{"formula": "CoSnSi", "sg": "#216", "xc": "r2SCAN+rVV10", "density of states N(E) averaged over approximately EF ± 0.2 eV [states/eV per atom]": 0.407, "mean Fermi velocity ⟨vF⟩ [10⁵ m/s]": 7.041, "Drude plasma energy ħω_p averaged over directions [eV]": 5.844, "orientationally averaged ρλ figure of merit [10⁻¹⁶ Ω m²]": 10.54}
{"formula": "RaGa2Br6", "sg": "#146", "xc": "rVV10", "remark": "without LO-TO splitting", "top zone-centre optical mode [cm⁻¹]": 284}
{"formula": "SrAgPd2Ga", "sg": "I-4m2", "xc": "PET-OMAD-S (machine-learned potential)", "remark": "without LO-TO splitting", "top zone-centre optical mode [cm⁻¹]": 189}
{"formula": "CaTa2O6", "sg": "#12", "xc": "DFT-r2SCAN", "me* [mₑ]": 1.22}
{"formula": "Ru3NiSi2", "sg": "#115", "xc": "DFT-r2SCAN", "cell volume per atom [Å³ per atom]": 14.0}
{"formula": "SrCd2Sn2", "sg": "#139", "xc": "DFT (LDA)", "density of states N(E) averaged over approximately EF ± 0.2 eV [states/eV per atom]": 0.411}
{"formula": "As2Sb2S3", "sg": "#166", "xc": "HSE06+D3(BJ)", "cell volume per atom [Å³ per atom]": 21.5}
{"formula": "PtCu2", "sg": "#164", "xc": "r2SCAN+rVV10+SOC", "cell volume per atom [Å³ per atom]": 12.8}
{"formula": "ZnSnPAs", "sg": "R3m", "xc": "MACE-MPA-0 (machine-learned potential)", "remark": "without LO-TO splitting", "top zone-centre optical mode [cm⁻¹]": 315}
{"formula": "Cu4As", "sg": "#87", "xc": "MACE-MPA-0 (machine-learned potential)", "remark": "without LO-TO splitting", "top zone-centre optical mode [cm⁻¹]": 187}
{"formula": "NiSi2", "sg": "#64", "xc": "vdW-DF2", "cell volume per atom [Å³ per atom]": 14.3, "expt.": "NiSi2 (Fm-3m): volume = 13.17 Å³/atom (diffraction)"}
{"formula": "W2Co3Al", "sg": "#65", "xc": "PET-OMat-S (machine-learned potential)", "remark": "without LO-TO splitting", "top zone-centre optical mode [cm⁻¹]": 420}